When LiGaSTe (space group I212121) is calculated with DFT-PBEsol, the atomic volume is 24 Å³/atom.
When In3Al2P4Sb (space group R3m) is calculated with PET-OMAD-S (machine-learned potential), the atomic volume is 25 Å³/atom.
When intermetallic LaTi2Rh2 (space group Fmmm, #69) is calculated with mBEEF, the atomic volume is 20 Å³/atom.
We ran GFN1-xTB (tight binding) on ordered In0.5Ga0.5P (space group P3m1, #156) (at 1.5 GPa) and found that its atomic volume is 24 Å³/atom.
We ran SevenNet-0 (machine-learned potential) on intermetallic LuAu5 (space group F-43m, #216) and found that its atomic volume is 20 Å³/atom.
We ran PET-OMat-S (machine-learned potential) on the lithium magnesium antimonide LiMgSb (space group P63mc, #186) and found that its atomic volume is 25 Å³/atom.
We ran PET-OMAD-S (machine-learned potential) on MgZnAl (space group Imma) and found that its atomic volume is 17 Å³/atom.
When Cu3PSSe3 (space group Cm, #8) is calculated with r2SCAN+D4+SOC, the atomic volume is 19 Å³/atom.
When BaSr3O4 (space group Pm-3m) (-1% biaxial strain in the (001) plane) is calculated with rigid-ion Morse (force field), the atomic volume is 18 Å³/atom.
We ran DFT-HSE06 on the lithium silver aluminum sulfide LiAgAl2S4 (space group I-4, #82) and found that its atomic volume is 21 Å³/atom.
We ran HISS on AgAuAlAsS4 (space group P1, #1) (remark: doubtful: it relaxed to a cell whose proportions differ from the given one's by over 8%) and found that its atomic volume is 23 Å³/atom.
We ran DFT-PBEsol on K2CaSnO4 (space group P2/m) and found that its atomic volume is 15 Å³/atom.
We ran rev-vdW-DF2 on ordered InSe0.5S0.5 (space group Cm, #8) (uniaxial [010] strain of -1%) and found that its atomic volume is 26 Å³/atom.
We ran rVV10 on the hafnium niobium platinum sulfide HfNbPtS6 (space group P3m1, #156) and found that its atomic volume is 21 Å³/atom.
We ran OFR2 on fct iron platinum (at 3 GPa) and found that its atomic volume is 13 Å³/atom. In the lab, FePt (P4/mmm) at ambient pressure shows a volume of 13.80 Å³/atom (diffraction).
We ran DFT-r2SCAN on intermetallic TaVIr10 (space group C2/m, #12) and found that its atomic volume is 14 Å³/atom.
When CdPbGeO4 (space group Pmc21) is calculated with DFT-HSE06, the atomic volume is 14 Å³/atom.
We ran DFT (LDA) on Cd3Sc3As3SeS2 (space group Cm, #8) and found that its atomic volume is 26 Å³/atom.
When intermetallic Sc2Co3Ga (space group R-3m, #166) is calculated with rVV10, the atomic volume is 14 Å³/atom.
We ran DFT-r2SCAN on InAl4P4As (space group R3m) (+1% uniaxial strain along [1-100]) and found that its atomic volume is 22 Å³/atom.
When VMo (space group Cmmm) is calculated with DFT-HSE06, the atomic volume is 14 Å³/atom.
We ran DFT-r2SCAN on YAu4Ag2 (space group I4/mmm) and found that its atomic volume is 19 Å³/atom.
We ran DFT-HSE06 on intermetallic Ti4Fe (space group I4/m, #87) (at 6 GPa) and found that its atomic volume is 15 Å³/atom.
We ran r2SCAN+SOC on the vanadium rhodium carbide V2RhC (space group R3m, #160) and found that its atomic volume is 11 Å³/atom.
When ordered Si0.5Sn0.25Ge0.25 (space group Cc, #9) (uniaxial [001] strain of -1%) is calculated with SevenNet-0 (machine-learned potential), the atomic volume is 24 Å³/atom.
When intermetallic Sr4AuGa (space group P4/mmm, #123) is calculated with r2SCAN+SOC, the atomic volume is 37 Å³/atom.
When the titanium tantalum gallium carbide Ti3TaGa2C2 (space group P3m1, #156) is calculated with DFT-r2SCAN, the atomic volume is 14 Å³/atom.
We ran rSCAN on copper(I) tetrathiophosphate (Cu3PS4) (space group P-43m, #215) and found that its atomic volume is 17 Å³/atom. Measurements on Cu3PS4 (Pmn21) find a volume of 17.52 Å³/atom (diffraction).
We ran DFT-PBEsol on PbFCl-type LaSeF (space group P4/nmm) and found that its atomic volume is 20 Å³/atom.
When RuIn3 (space group P42/mnm) (+1.6% uniaxial strain along [110]) is calculated with DFT-PBEsol, the atomic volume is 22 Å³/atom.
We ran HSE12s on ordered Sn0.5Ge2.5C (space group Cmm2, #35) (at 6 GPa) (remark: doubtful: the cell's symmetry or starting geometry may have kept it from a lower structure) and found that its atomic volume is 17 Å³/atom.
When LaAgSb (space group P-6m2) is calculated with DFT-r2SCAN, the atomic volume is 27 Å³/atom.